Simulation summary

formula & symmetry & method & result & lab value \\
\hline
skutterudite CoAs3 & Im-3 & DFT-PBE & mean atomic volume 17.6 Å³ per atom & volume = 17.26 Å³/atom (diffraction) \\
Sr2CoMoO6 & P2_1/c & r2SCAN+U & magnetization M 0.00 μB/atom & - \\
ArCsZnCl3 & P2_1 & DFT-r2SCAN & mean atomic volume 31.6 Å³ per atom & - \\
AsTeCl & P3m1 & r2SCAN+rVV10 & magnetization M 0.00 μB/atom & - \\